Formula  Symmetry  Case  Method  Remark  Highest optical phonon frequency at Γ [1/cm]  measured
Na₂In₂OSe₃  C2, no. 5  on the lattice of Na2Ga2OSe3  r2SCAN  without LO-TO splitting  568  -
Ni3Al  Fm-3m  -  SevenNet-l3i5 (machine-learned potential)  without LO-TO splitting  320  -
PbB₂SnO₆  R3̄, no. 148  +1% uniaxial strain along [0001]  r2SCAN  without LO-TO splitting  1233  -
lead sulfide  P2₁/m, no. 11  at 1.5 GPa  r2SCAN  without LO-TO splitting  267  PbS (Fm-3m) at ambient pressure: highest zone-centre phonon = 65.04 cm⁻¹ (300 K, zone-centre TO phonon)
LaYRu₂Co₂B₄  C222, no. 21  +1.5% uniaxial strain along [100], other dimensions held  r2SCAN  without LO-TO splitting  722  -
zirconium disulfide  P6₃mc, no. 186  -  rev-vdW-DF2  without LO-TO splitting  340  ZrS2 (1T trigonal (phase I), P-3m1): highest zone-centre phonon = 332.7 cm⁻¹ (powder, Raman scattering)
BaNi₂Pb₂O₇  I4/mmm, no. 139  on the lattice of BaNi2Sn2O7  SevenNet-0 (machine-learned potential)  without LO-TO splitting  640  -
LaTi2CoPd  I4mm  -  r2SCAN  without LO-TO splitting  269  -
Au₃Ag₂  C2/m, no. 12  -2.4% biaxial strain in the (001) plane  SevenNet-l3i5 (machine-learned potential)  without LO-TO splitting  148  -
CoPb₂  I4/mcm, no. 140  on the lattice of CoSn2  HSE06  without LO-TO splitting  231  -
Sr₂HfS₄  Pbam, no. 55  +1% uniaxial strain along [010], other dimensions held  PBEsol  without LO-TO splitting  328  -
niobium disulfide  R3̄m, no. 166  -1% biaxial strain in the (0001) plane  GFN1-xTB (tight binding)  without LO-TO splitting  364  unstrained NbS2 (3-layer polytype, R3m): highest zone-centre phonon = 450 cm⁻¹ (Raman spectroscopy)
HgZnSn2Bi4  I-4  -  r2SCAN  without LO-TO splitting  157  -
PbNi₂Sn₂O₇  I4/mmm, no. 139  on the lattice of BaNi2Sn2O7  HSE06  without LO-TO splitting  778  -
SrCaAl  P4/nmm  -  r2SCAN  without LO-TO splitting  206  -
Sc₂C₃N₆  R3̄c, no. 167  -  PBEsol  without LO-TO splitting  2246  -